First-principles data

alpha-zinc phosphide by r2SCAN -> formation energy -0.28 eV/atom [experiment: formation enthalpy = -159.1 kJ/mol (298 K)]
cubic ScCoTe (F-43m) by rev-vdW-DF2 -> formation energy -0.82 eV/atom
trigonal Sn4PtTe2 (P-3m1) by r2SCAN -> formation energy -0.20 eV/atom
trigonal calcium metatantalate (P-31m) by r2SCAN -> formation energy -3.24 eV/atom
monoclinic VHfS4 (P2/m) by r2SCAN+rVV10 -> formation energy -1.36 eV/atom
MgAl6Si4C9 (C2/c) by HSEsol -> formation energy -0.20 eV/atom
rhombohedral Zr2Hf2Y3CsN8 (R-3m) by r2SCAN+rVV10 -> formation energy -1.87 eV/atom
YZr4O9 (P1) by r2SCAN+rVV10 -> formation energy -3.70 eV/atom
rhombohedral PtRu3 (R-3m), non-spin-polarized by r2SCAN -> formation energy 0.01 eV/atom
Sn3O4F4 (P-4m2) by r2SCAN+rVV10 -> formation energy -2.24 eV/atom
rhombohedral Hf8PdGe4Te8 (R-3m) by r2SCAN -> formation energy -0.82 eV/atom
CaEu2Ag2 (Cmmm) by r2SCAN -> formation energy -0.23 eV/atom
monoclinic TiSeS (P2_1/m) by r2SCAN+rVV10 -> formation energy -1.41 eV/atom
orthorhombic TcMoCsO7 (Pmn2_1) by r2SCAN+U+rVV10 -> formation energy -1.87 eV/atom
monoclinic (CH4)(S8) (P2) by r2SCAN+rVV10 -> formation energy -0.08 eV/atom
ZrPtSn (F-43m) by r2SCAN -> formation energy -1.15 eV/atom
B-V2O5 (C2/c) by r2SCANh -> formation energy -2.42 eV/atom [experiment: V2O5 (Pmmn): formation enthalpy = -373 kcal/mol (298 K)]
tetragonal PtNi4TaTe2 (I4/mmm) by r2SCAN -> formation energy -0.36 eV/atom
monoclinic Ga2YLaCa2O8 (P2_1/m) by r2SCAN -> formation energy -3.07 eV/atom
trigonal InCuPt2Hf3Ge2 (P3m1) by r2SCAN -> formation energy -0.79 eV/atom
wurtzite-stannite copper zinc tin sulfide by HSE06 -> formation energy -0.58 eV/atom [experiment: Cu2ZnSnS4 (I-4): formation enthalpy = -468 kJ/mol (at 298 K, by reaction calorimetry from simple sulphides)]
LaWO4Cl (P21/c) by r2SCAN -> formation energy -2.89 eV/atom
hexagonal CuLaO2 (P6_3/mmc) by r2SCAN -> formation energy -2.50 eV/atom
trigonal InCuCo2Hf3Sb2 (P3m1) by r2SCAN -> formation energy -0.52 eV/atom